Computed values

| Formula | Space group | System | expt. | Theory | Remark | Result |
|---|---|---|---|---|---|---|
| PdAg$_2$ (001) | Immm | 4.3 Å film | - | DFT (PBEsol) | doubtful: it includes the strain energy of another functional's geometry | specific surface energy 1.31 J/m^2 |
| ordered Mg$_{0.5}$Cd$_{0.5}$S$_{0.5}$Se$_{0.5}$ | P3m1 | - | - | PBE0@PBE | - | calculated energy gap 2.98 eV |
| KPb$_2$ | Fd$\bar{3}$m | - | - | r2SCAN meta-GGA | doubtful | electronic DOS in a window of about ±0.4 eV centered on the Fermi energy 0.655 states/eV per atom |
| ordered Zr$_{0.5}$Ti$_{0.5}$O$_2$ | I4$_1$/a | - | - | DFT (PBE) | - | hole eff. mass (directional harmonic avg.) 1.701 m_0 |
| TaSiAs | P4/nmm | neutral vacant Si site, 24-atom cell, from the pure elements | - | DFT-LDA | doubtful: it includes the strain energy of another functional's geometry | defect formation energy 2.47 eV |
| MgO | - | thin film exposing the (110) face, about 8 Å thick, with Cd for the outermost Mg | - | DFT (PBE) | - | E$_{vac}$ − E$_{CBM}$ 4.27 eV |
| Sc$_4$AlInN$_6$ | Cmmm | neutral Al antisite on the Sc site (site 1 of 2), 24-atom cell | - | WC | - | calculated largest energy gap near the Fermi level 0.562 eV; calculated HOMO-LUMO gap 0.562 eV |
| ordered Cd$_{0.5}$Zn$_{0.5}$O (11$\bar{2}$0) | R3m | 6.7 Å film | - | DFT (PBEsol) | - | VBM depth below vacuum 5.79 eV |
| α-GeSe | - | - | volume = 22.57 Å³/atom (diffraction) | rev-vdW-DF2 | - | atomic volume 23.4 A^3/atom |
| Zn$_2$C (001) | P4$_2$/mnm | 8.2 Å film | - | DFT (PBEsol) | - | specific surface energy 1.52 J/m^2 |
| AlGaO$_3$ | R3c | - | - | DFT (PBE) | - | hole eff. mass (directional harmonic avg.) 1.488 m_0 |
| PdPtSbSn (11$\bar{2}$0) | P3m1 | 4.1 Å film | - | DFT (PBEsol) | - | workfunction 4.57 eV |
| ordered In$_{0.8}$Al$_{0.2}$P$_{0.6}$As$_{0.4}$ | R3m | - | - | DFT (PBE) | - | calculated energy gap 0.24 eV |
| HfSn$_3$Se$_8$ | P2/m | 2D sheet, 1 layer | - | DFT-LDA | - | workfunction 6.03 eV |
| AlGa$_5$N$_6$ (10$\bar{1}$0) | P31m | 9.6 Å film | - | PET-MAD-S 1.6 (machine-learned potential) | - | specific surface energy 1.91 J/m^2 |
| VReSi4 | - | (100) film, about 8 Å thick ({001} on the underlying tetragonal axes), with Sn for the outermost Si | - | DFT (PBE) | - | workfunction 4.68 eV |
| cubic SrTiO3 | Pm-3m | P substituting for O, 1 in 24 | - | MACE-MPA-0 (machine-learned potential) | - | substitutional energy 7.56 eV |
| Sb$_2$Te$_3$ | R$\bar{3}$m | neutral vacant Sb site, 35-atom cell, Te-rich | - | DFT-LDA | doubtful: it includes the strain energy of another functional's geometry | defect formation energy 1.10 eV |
| W$_6$C$_5$ (010) | C2/m | 9.1 Å film | - | r²SCAN+rVV10 | - | workfunction 4.77 eV |
| Zn3Cd2HgS6 | Pm | - | - | DFT (PBEsol) | - | mean Cd–neighbor distance (4 nearest neighbors) 2.512 Å; mean Zn–neighbor distance (4 nearest neighbors) 2.339 Å |
| Hf2CN | C2/m | - | - | PET-OMat-S (machine-learned potential) | - | atomic volume 12.1 A^3/atom |
| W$_3$S$_5$Se | - | neutral vacant S site (site 5 of 5) in a sheet, 27-atom cell | - | DFT (PBEsol) | - | thickness d from the bottommost to the topmost atom 3.421 Å; mean outward relaxation of the nearest neighbours around the defect -0.032 Å; greatest distance moved by any host atom 0.078 Å |
| α-GeTe (11$\bar{2}$0) | - | 10.5 Å film | - | HSE06 hybrid DFT | - | calculated direct band gap 1.044 eV |
| tetragonal CuI | - | 2D sheet, 1 layer | CuI (F-43m): ionisation energy = 6 eV (photoemission threshold) | DFT-LDA | - | VBM depth below vacuum 4.89 eV |